Computed values

According to DFT (r2SCAN), wurtz-stannite Li<sub>2</sub>CdGeO<sub>4</sub> has a mean electron mass of 0.38 m_e.
According to DFT (r2SCAN), Co<sub>4</sub>Fe<sub>8</sub>Te<sub>3</sub>Se<sub>9</sub> in #6 has a shear modulus of 13 GPa and a Young's modulus of 32 GPa.
At the DFT (r2SCAN) level, NbIr2B2 in Cc shows a density of 14.36 g/cm³, an energy above competing phases of 49 meV/atom, a cohesive energy of 7.15 eV/atom and a states at Fermi level of 0.38 per eV per atom.
At the DFT (r2SCAN) level, Ba2HfNbO6 in Fm-3m shows a bulk modulus of 176 GPa.
At the DFT (r2SCAN) level, PaMn<sub>2</sub> in #139 shows a shear modulus of 56 GPa and a Young's modulus of 135 GPa.
According to DFT (r2SCAN), Y<sub>3</sub>CCl in #12 has a volume of 22.2 Å³/atom.
According to r²SCAN+U, GdFeO3-type lanthanum titanium trioxide has a calculated Kane energy of the transition across the least direct gap of 0.00 eV, a calculated height of the onset of absorption above the band gap of 0.27 eV, a birefringence at 589 nm of 0.882 and a refractive index at 589 nm of 2.09.
At the Boltzmann equation in PET-MAD, on a structure that the potential relaxed and DFT didn't level, zincblende aluminum antimonide (temperature: 300, grain: 20) shows a mean lattice thermal conductivity at 300 K by the Boltzmann equation in a learned potential of 45.66 W/(m K), a lattice thermal conductivity in its best direction at 300 K by the Boltzmann equation in a learned potential of 45.66 W/(m K), a lattice thermal conductivity in its worst direction at 300 K by the Boltzmann equation in a learned potential of 45.66 W/(m K), a ratio of the best direction's lattice thermal conductivity to the worst's at 300 K by the Boltzmann equation in a learned potential of 1.00, a mean lattice thermal conductivity with one isotope of each element at 300 K by the Boltzmann equation in a learned potential of 46.93 W/(m K) and a mean width of the phonons, as a share of their frequency, at 300 K by the Boltzmann equation in a learned potential of 0.24 %. As measured, AlSb (F-43m) has a thermal conductivity of 57 W/(m K) (300 K, handbook value).
According to DFT (r2SCAN), Mn<sub>3</sub>CoB<sub>4</sub> in #44 has a bulk modulus of 249 GPa.
At the DD-r²SCANH with spin-orbit coupling level, MgZnF4 in Cmmm shows a calculated band gap of 11.40 eV.
According to DFT (r2SCAN), Mn<sub>4</sub>FeAs<sub>4</sub> in #87 has a largest atomic moment of 3.46 μB, a magnetisation of 0.00 T, a size of the spin polarisation at Fermi level of 0.00 % and a lead of parallel spins over the best other order of -43 meV per magnetic atom.
According to HSE06+D3, HfSn<sub>2</sub>S<sub>6</sub> in #162 has a calculated least direct gap of 1.77 eV, a density of 5.12 g/cm³ and an energy above competing phases of 68 meV/atom.